Calculated properties

Q: What does DFT (r2SCAN) give for SnSiO4 in R-3m?
A: The unit-cell parameter a is 5.741 angstrom, the length of lattice vector c is 28.09 angstrom, the volumetric mass density is 2.619 g/cm3, the average nearest-neighbor distance is 1.682 angstrom, the shortest bond length from O to its first coordination sphere is 1.606 angstrom and the longest O bond length in the first coordination shell is 1.909 angstrom.

Q: What does DFT-PBEsol give for rock-salt TeZn in Fm-3m, no. 225?
A: The unit-cell parameter a is 5.662 angstrom.

Q: What does DFT-PBE give for Er3Mn3Co8B4 in P6/mmm?
A: The unit-cell parameter a is 5.048 angstrom and the length of lattice vector c is 9.817 angstrom.

Task: estimate the DFT-PBEsol result for Ni2GeSi in Pmn21.
Answer: unit-cell parameter a 3.359 angstrom, lattice parameter b 5.257 angstrom, length of lattice vector c 5.648 angstrom, volumetric mass density 7.263 g/cm3, average nearest-neighbor distance 2.295 angstrom and shortest bond length from Ni to its first coordination sphere 2.256 angstrom

Task: estimate the PBE+D3(BJ) result for SSeV in P3m1, no. 156 (-1% biaxial strain parallel to (0001)).
Answer: unit-cell parameter a 3.179 angstrom, length of lattice vector c 24.09 angstrom, volumetric mass density 5.101 g/cm3, average nearest-neighbor distance 2.389 angstrom, shortest bond length from S to its first coordination sphere 2.321 angstrom and longest S bond length in the first coordination shell 2.351 angstrom

Task: estimate the DFT-PBEsol result for InGaNAs in R3m (+2% biaxial strain in the (11-20) plane).
Answer: unit-cell parameter a 3.638 angstrom, length of lattice vector c 20.24 angstrom, volumetric mass density 6.014 g/cm3, average nearest-neighbor distance 2.238 angstrom, shortest bond length from N to its first coordination sphere 2.102 angstrom and longest N bond length in the first coordination shell 2.184 angstrom

Task: estimate the DFT (r2SCAN) result for ordered GeS0.5Te0.5 in Cm, no. 8 (-1% biaxial strain parallel to (001)) (remark: doubtful).
Answer: unit-cell parameter a 7.627 angstrom

Task: estimate the DFT-PBE result for Cs2S in P6_3/mmc, no. 194.
Answer: unit-cell parameter a 5.851 angstrom, length of lattice vector c 8.096 angstrom, volumetric mass density 4.122 g/cm3 and average nearest-neighbor distance 3.564 angstrom
Measurements on Cs2S (Pnma) find a density of 4.19 g/cm³ (direct density measurement).

Task: estimate the PBE+D3(BJ) result for W2Mo2S3Se5 in P3m1 (-0.8% biaxial strain in the (0001) plane).
Answer: unit-cell parameter a 3.205 angstrom, length of lattice vector c 25.06 angstrom, volumetric mass density 7.825 g/cm3, average nearest-neighbor distance 2.465 angstrom, shortest bond length from W to its first coordination sphere 2.410 angstrom and longest W bond length in the first coordination shell 2.531 angstrom

Q: What does DFT-PBE give for Ca2Co5C4 in Fmmm?
A: The unit-cell parameter a is 4.960 angstrom, the lattice parameter b is 9.606 angstrom and the length of lattice vector c is 9.956 angstrom.

Q: What does DFT-PBE give for Ti5Al2C3 in R-3m?
A: The unit-cell parameter a is 3.074 angstrom, the length of lattice vector c is 48.61 angstrom, the volumetric mass density is 4.123 g/cm3, the average nearest-neighbor distance is 2.262 angstrom, the shortest bond length from Al to its first coordination sphere is 2.893 angstrom and the longest Al bond length in the first coordination shell is 3.074 angstrom.
Experiment gives it a = 3.064, c = 48.23 Å (powder, X-ray diffraction).

Q: What does DFT-PBEsol give for AsBCrNi in Pm, no. 6 (at a pressure of 6 GPa)?
A: The unit-cell parameter a is 5.324 angstrom, the lattice parameter b is 2.962 angstrom, the length of lattice vector c is 5.859 angstrom, the volumetric mass density is 7.478 g/cm3, the average nearest-neighbor distance is 2.127 angstrom and the d_avg (Cr site to first-shell neighbours) is 2.126 angstrom.